GaBP2 [P-4m2] by PBEsol → cell volume per atom 15.5 Å3/atom
4H-Si by AM05 → cell volume per atom 20.1 Å3/atom [measured: Si (Fd-3m): volume = 20.02 Å³/atom (diffraction)]
SnC [No. 186] by PBEsol → cell volume per atom 15.9 Å3/atom
Zn2Ca [No. 74] by LDA → cell volume per atom 18.9 Å3/atom
TaW7 [No. 12] by RPBE → cell volume per atom 16.4 Å3/atom
ordered Hf0.75Zr0.25O2 [No. 38], +1.6% (100) biaxial strain by r2SCAN → cell volume per atom 11.2 Å3/atom
InPN2 [P3m1] by SevenNet-0 (machine-learned potential) → cell volume per atom 14.8 Å3/atom
MoZr2N3 [No. 71], pressurized to 12 GPa by CHGNet 0.3.0 (machine-learned potential) → cell volume per atom 11.1 Å3/atom
Cu2MnGaSe4 [I-4], -1.6% biaxial strain in the (001) plane by PBE → cell volume per atom 22.3 Å3/atom
SrMg2Bi2 [P-3m1] by r2SCAN → cell volume per atom 32.0 Å3/atom
Ge9Sn2Si [Cm] by r2SCAN → cell volume per atom 24.5 Å3/atom
TiCoPr2O6 [No. 225] by PET-OMat-S (machine-learned potential) → cell volume per atom 12.0 Å3/atom
Fe2Mn [No. 12], -1.5% [100] uniaxial strain by MACE-MPA-0 (machine-learned potential) → cell volume per atom 10.7 Å3/atom
Pt2SrBaO6 [No. 187], pressurized to 2.5 GPa by r2SCAN → cell volume per atom 14.4 Å3/atom
SiO2 [C2221], -2% biaxial strain in the (001) plane by BKS (force field) → cell volume per atom 14.2 Å3/atom [measured: unstrained SiO2 (C2221): volume = 15.08 Å³/atom (diffraction)]
Cs2Se3 [No. 36] by PET-OMat-S (machine-learned potential) → cell volume per atom 40.9 Å3/atom [measured: volume = 37.86 Å³/atom (diffraction)]
Cd2SnMgS4 [No. 12], pressurized to 12 GPa by SevenNet-l3i5 (machine-learned potential) → cell volume per atom 18.3 Å3/atom
Bi2O2Se [No. 139] by MS2 → cell volume per atom 18.2 Å3/atom [measured: volume = 18.49 Å³/atom (diffraction)]
Pt3FeB4 [No. 6] by PBEsol → cell volume per atom 9.9 Å3/atom
NiIrSi4 [No. 123] by LAK → cell volume per atom 14.3 Å3/atom
Ga5InAs6 [No. 156], -2% [0001] uniaxial strain by GFN1-xTB (tight binding) → cell volume per atom 24.0 Å3/atom
Mg2Mn3O8 [C2/m] by CHGNet 0.3.0 (machine-learned potential) → cell volume per atom 10.7 Å3/atom
AlIr3 [No. 221] by MACE-MPA-0 (machine-learned potential) → cell volume per atom 14.4 Å3/atom
Hf3Mo3C4Si2 [P-3m1] by SevenNet-l3i5 (machine-learned potential) → cell volume per atom 13.2 Å3/atom
ordered Ge0.25Si0.75 [No. 12], pressurized to 2 GPa by PET-OMat-S (machine-learned potential) → cell volume per atom 20.6 Å3/atom
In2B3N3As2 [No. 160], pressurized to 3 GPa by rVV10 → cell volume per atom 13.1 Å3/atom
NaLiS2 [P63/mmc], -1.5% biaxial strain in the (0001) plane by PBEsol → cell volume per atom 18.7 Å3/atom
FeCo2 [I4/mmm] by PBEsol → cell volume per atom 10.7 Å3/atom
ferroelectric NaNO2 by MACE-MPA-0 (machine-learned potential) → cell volume per atom 14.0 Å3/atom [measured: volume = 13.00 Å³/atom (30 K, diffraction)]
CaZnBiF [P4/nmm] by r2SCAN → cell volume per atom 20.8 Å3/atom
Ga3AlAsP2Sb [Pmm2] by PBEsol → cell volume per atom 22.7 Å3/atom
W by PBE → cell volume per atom 16.2 Å3/atom [measured: volume = 15.85 Å³/atom (298 K, diffraction)]